| Compound | Space group | System | Theory | Remark | Result | experimental value |
|---|---|---|---|---|---|---|
| Zr2TiSSe5 | Cm | at 4 GPa | LDA | doubtful | near-Fermi-level density of states (DOS, window half-width ≈ 0.2 eV) 0.167 states/eV per atom | - |
| CoNiSi4 | P4/mmm | +2% biaxial strain in the (001) plane, other dimensions held | LDA | - | near-Fermi-level density of states (DOS, window half-width ≈ 0.2 eV) 0.200 states/eV per atom | - |
| WPtSe4 | - | sheet | LDA (VWN)+SOC | - | near-Fermi-level density of states (DOS, window half-width ≈ 0.2 eV) 0.519 states/eV per atom | - |
| FeSbS4 | P-6m2 | - | PBEsol | - | near-Fermi-level density of states (DOS, window half-width ≈ 0.2 eV) 0.524 states/eV per atom; spin polarisation in the vicinity of the Fermi level -35.66 %; maximum site-projected spin moment 1.692 μ_B | - |
| Fe$_5$Co$_4$Pd | P4/mmm, #123 | ε$_{biax}$ = +2% in the (001) plane, all other strains zero | PBE | doubtful: the k-mesh, or the interpolation on it, may be too coarse | near-Fermi-level density of states (DOS, window half-width ≈ 0.2 eV) 0.726 states/eV per atom; spin polarisation in the vicinity of the Fermi level -59.35 % | - |
| Hg3As2 | Pn-3m | - | WC | - | near-Fermi-level density of states (DOS, window half-width ≈ 0.2 eV) 0.526 states/eV per atom | - |
| Ba$_3$CaAs$_2$O | P4/mmm, #123 | using the Ba$_3$CaP$_2$O cell parameters | PBE | - | near-Fermi-level density of states (DOS, window half-width ≈ 0.2 eV) 0.216 states/eV per atom | - |
| rock-salt ScN | - | -2.4% axial strain in the [110] direction | PBE | - | near-Fermi-level density of states (DOS, window half-width ≈ 0.2 eV) 0.023 states/eV per atom; strain energy 8.246 meV per atom; uniaxial normal stress (compression negative) -9.712 GPa | - |
| L1₁-ordered PtCu | - | at 9 gigapascals | PBEsol | - | near-Fermi-level density of states (DOS, window half-width ≈ 0.2 eV) 0.402 states/eV per atom; average electron speed at the Fermi level 7.713 10⁵ m/s; ħω_p (directional average) 7.280 eV; Drude ħω_p (ab-plane component) 8.160 eV; bare c-axis plasma frequency ω$_p$,c 5.083 eV; orientation-averaged ρλ product 7.818 10⁻¹⁶ Ω m² | - |
| CdSnSb$_2$ | P3m1, #156 | +3% axial strain in the [0001] direction | PBEsol | - | near-Fermi-level density of states (DOS, window half-width ≈ 0.2 eV) 0.299 states/eV per atom; strain energy 4.432 meV per atom; uniaxial normal stress (compression negative) 1.687 GPa | - |
| LaMn$_2$Si$_2$ | I4/mmm, #139 | (001) biaxial strain, ε = -3% | PBEsol | - | near-Fermi-level density of states (DOS, window half-width ≈ 0.2 eV) 0.571 states/eV per atom; spin polarisation in the vicinity of the Fermi level 16.28 %; maximum site-projected spin moment 1.699 μ_B; strain energy 19.39 meV per atom; direction-averaged in-plane stress σ$_{ip}$ (positive for tension) -6.332 GPa | unstrained LaMn2Si2 (I4/mmm): ordered moment 2.4 μB (for Mn, 2 K, neutron diffraction) |
| Ge$_2$Zn$_2$SeTe$_3$ | P4/mmm, #123 | - | PBEsol | doubtful | near-Fermi-level density of states (DOS, window half-width ≈ 0.2 eV) 0.230 states/eV per atom | - |